{"formula": "Pb3As2O8", "sg": "C2/m", "xc": "TM", "effective mass of electrons [m_e]": 0.82}
{"formula": "Ti2MnSe3S3", "sg": "#8", "xc": "LDA", "N(E) within ~0.2 eV of E_F [states/eV per atom]": 0.277, "spin polarization near the Fermi level [%]": -21.66, "max. atomic spin moment m_s [μ_B]": 2.894}
{"formula": "InGa5Te3Se3", "sg": "Cm", "case": "+1% biaxial strain in the (001) plane", "xc": "M06-SX", "calculated band gap E_g [eV]": 1.81}
{"formula": "MgAu2SiS4", "sg": "I-42m", "xc": "r²SCAN", "orientationally averaged effective hole mass (harmonic average) [m_e]": 0.445}
{"formula": "La2Ti2SiO9", "sg": "C2/m", "xc": "r²SCAN", "volume [Å³ per atom]": 12.5, "expt.": "volume = 12.42 Å³/atom (diffraction)"}
{"formula": "In4NP2As", "sg": "#156", "xc": "PET-OMAD-S (machine-learned potential)", "volume [Å³ per atom]": 23.4}
{"formula": "C4H8N2O4", "sg": "#12", "xc": "vdW-DF", "heat of formation [eV per atom]": -0.58}
{"formula": "WTa2Si2C5", "sg": "#160", "xc": "PET-OMAD-S (machine-learned potential)", "remark": "without LO-TO splitting", "highest Γ-point phonon frequency [cm-1]": 756}
{"formula": "Ta3TiO8", "sg": "I-42m", "xc": "GGA-PBEsol", "heat of formation [eV per atom]": -2.62}
{"formula": "Ag7In3", "sg": "C2/m", "xc": "vdW-DF2", "calculated band gap E_g [eV]": 0.00}
{"formula": "Sn2HfGeO6", "sg": "#146", "case": "at the lattice parameters of Sn2HfSiO6", "xc": "HSE", "calculated band gap E_g [eV]": 2.54}
{"formula": "Nb6IrCo", "sg": "#139", "xc": "PET-OMat-S (machine-learned potential)", "bulk modulus K [GPa]": 188}
{"formula": "ZnY2SnN4", "sg": "#121", "xc": "vdW-DF", "volume [Å³ per atom]": 17.0}
{"formula": "AgBi2", "sg": "#164", "xc": "vdW-DF2", "N(E) within ~0.2 eV of E_F [states/eV per atom]": 0.562, "mean Fermi speed [10⁵ m/s]": 7.316}
{"formula": "CrCo5", "sg": "#65", "xc": "GGA-PBEsol", "remark": "doubtful", "magnetic moment [μB/atom]": 0.60}
{"formula": "TiMoCo3Pt3", "sg": "#115", "case": "biaxial ε_∥ = -2.25%, (001) plane", "xc": "r2SCAN-L", "magnetic moment [μB/atom]": 0.41}
{"formula": "Ga5N2PSb2", "sg": "#160", "xc": "PET-MAD-S 1.6 (machine-learned potential)", "volume [Å³ per atom]": 19.5}
{"formula": "AuTlI4", "sg": "#12", "case": "under 2 GPa pressure", "xc": "HSE", "calculated band gap E_g [eV]": 0.82}
{"formula": "ScRhSi", "sg": "#62", "xc": "LDA", "remark": "doubtful: it includes the strain energy of another functional's geometry", "heat of formation [eV per atom]": -1.18}
{"formula": "BiFeO3", "sg": "R-3c", "xc": "r²SCAN", "heat of formation [eV per atom]": -1.38}
{"formula": "Cr2CN", "sg": "#187", "xc": "GGA-PBEsol", "volume [Å³ per atom]": 8.0}
{"formula": "Pd5Al", "sg": "#59", "xc": "PBEsol+DMFT", "maximum dynamically screened moment of a d shell in the paramagnetic state [μ_B]": 0.051, "largest instantaneous d-shell magnetic moment [μ_B]": 0.693, "effective mass enhancement": 1.085}
{"formula": "KB3S5", "sg": "#1", "xc": "PET-OMat-S (machine-learned potential)", "bulk modulus K [GPa]": 21}
{"formula": "LiAg2Cl3", "sg": "Fmmm", "xc": "LDA", "volume [Å³ per atom]": 18.5}